At the DFT (PBEsol) level, Sn$_2$GeSiO$_8$ (space group Cmm2, No. 35) shows a hole effective mass (harmonic mean over directions) of 1.480 mₑ, a modulus of rigidity (Hill average) of 116.7 GPa and a Hill-averaged Young's modulus of 297.0 GPa.
At the DFT (r2SCAN) level, VHf3N4 (space group R-3m) (at 1.5 GPa) shows a cell volume per atom of 10.9 Å^3/atom.
Measurements on LaCoO3 (R-3c) find a band gap of 0.3 eV (at an unstated temperature, by optical conductivity). At the DFT (PBEsol) level, LaCoO3 (space group Imma) shows a calculated bandgap energy of 0.00 eV.
According to DFT (LDA), In$_3$GaSe$_3$S (space group P3m1, No. 156) (-0.5% equibiaxial strain in (0001)) (remark: doubtful: the gap is so narrow that the bands may be inverted) has a hole effective mass (harmonic mean over directions) of 0.108 mₑ.